Calculated properties

* anatase-type ZrO2 [No. 141]: DFT (PBE) calculated band gap 3.90 eV; vs experiment: ZrO2 (P21/c): band gap = 5.5 eV